First-principles data

[DFT-r2SCAN] CoMn [Pmmn]: computed band gap = 0.00 eV
[DFT-PBEsol] Pt2Mo-type VNi₂ [Immm]: computed band gap = 0.00 eV
[HSE06@PBE] Cs2BaPbCl6 [P4/mmm]: computed band gap = 3.58 eV
[PBEsol0] In₅P₂As₃ [Imm2], biaxially strained by -1% in the (010) plane: computed band gap = 0.97 eV; vs expt.: In5P2As3 (alloy, F-43m): band gap 0.79 eV (film, 77 K, photoluminescence)
[GW (G0W0 from PBE)] Cs₂IBr [Fm-3m]: computed band gap = 6.21 eV
[GW (G0W0 from PBE)] cubic CaTiO3 [Pm-3m]: computed band gap = 3.42 eV; vs expt.: CaTiO3 (Pnma): band gap 3.4 eV (single crystal)
[DFT-PBEsol] BSi2N [Pmm2]: computed band gap = 0.00 eV
[GW (G0W0 from PBEsol)] GaAlN₂ [R3m], at the lattice parameters of InAlN₂: computed band gap = 2.36 eV
[revPBE] InGa₃O₆ [Cm]: computed band gap = 1.48 eV; vs expt.: (In0.25Ga0.75)2O3 (alloy): band gap 4.55 eV (film)
[DFT-PBE] LuPtSn [P-62m]: computed band gap = 0.00 eV
[HSEsol] In₂AlGaAsSb₃ [Amm2], shear strain of +1.8% between the [001] and [010] directions (remark: doubtful: the step to a band edge, which was taken from another method's bands, may not hold here): computed band gap = 0.00 eV
[HSE06@PBE] GeSi₇ [Amm2], external pressure of 3 GPa: computed band gap = 1.00 eV
[SCAN] Ba₂HfZrO₆ [P4/mmm], (110) plane strained biaxially by -2.4%, remaining dimensions unchanged: computed band gap = 3.87 eV
[DFT-PBEsol] HfWCGe [R3m], at the lattice parameters of HfWCSi: computed band gap = 0.00 eV
[LDA (VWN)] GeSSe, sheet: computed band gap = 0.00 eV
[DFT-PBEsol] RbNaLi₂Cl₆ [P4/mmm], external pressure of 4.5 GPa: computed band gap = 0.00 eV